First-principles data

With HSE06 hybrid DFT, we obtain for ZnMgCaSi2 (I-4m2, #119) a mean atomic volume of 19.8 Å^3/atom. Calculations on SnSiN2 (P-6m2) with DFT-LDA yield a mean atomic volume of 14.0 Å^3/atom. With PET-OMat-S (machine-learned potential), we obtain for Cu4Ag3 (I4/mmm, #139) (biaxially strained by -3% in the (001) plane) a mean atomic volume of 14.3 Å^3/atom. Experimentally, AgGaTe2 (I-42d) has a volume of 29.51 Å³/atom (diffraction). With MACE-MPA-0 (machine-learned potential), we obtain for silver gallium telluride (P-4m2, #115) a mean atomic volume of 31.8 Å^3/atom. Measurements on Ni4Ti3 (R-3) at ambient pressure find a volume of 13.03 Å³/atom (293 K, diffraction). Calculations on Ni4Ti3 (R-3, #148) (at p = 9 GPa) with r2SCAN meta-GGA yield a mean atomic volume of 12.3 Å^3/atom. Calculations on Hg4Mg2SSe5 (P3m1, #156) (biaxially strained by -1% in the (0001) plane) with r²SCAN-L yield a mean atomic volume of 28.0 Å^3/atom. With r2SCAN meta-GGA, we obtain for In2CuAuSi4 (P3m1, #156) a mean atomic volume of 19.1 Å^3/atom. Calculations on Ni4Co3 (I4/mmm, #139) (+2.4% strain applied along the [001] axis) with PET-OMat-S (machine-learned potential) yield a mean atomic volume of 10.9 Å^3/atom. With SevenNet-l3i5 (machine-learned potential), we obtain for Pd4FeSc5 (P4/mmm, #123) a mean atomic volume of 17.6 Å^3/atom. With r2SCAN meta-GGA, we obtain for GaKOSe (Pmm2, #25) a mean atomic volume of 22.3 Å^3/atom. With MACE-MPA-0 (machine-learned potential), we obtain for In2AuPd2Co (P-4m2, #115) a mean atomic volume of 17.9 Å^3/atom. With HSEsol, we obtain for Al2Au3PdZr2 (P3m1, #156) a mean atomic volume of 17.6 Å^3/atom. With MACE-MPA-0 (machine-learned potential), we obtain for CuCa2LiO4 (P4/mmm, #123) a mean atomic volume of 11.9 Å^3/atom. With r2SCAN meta-GGA, we obtain for TiPtGa (P63/mmc) a mean atomic volume of 15.2 Å^3/atom. With r²SCAN+D3(BJ), we obtain for Cd3SbBr3 (Pm, #6) a mean atomic volume of 34.5 Å^3/atom. When unstrained Y2Si2O7 (P21/m) is measured, the volume is 12.79 Å³/atom (diffraction). With PET-OMat-S+D3(BJ) (machine-learned potential), we obtain for yttrium disilicate (P21/m, #11) (biaxially strained by +1% in the (001) plane) a mean atomic volume of 13.1 Å^3/atom.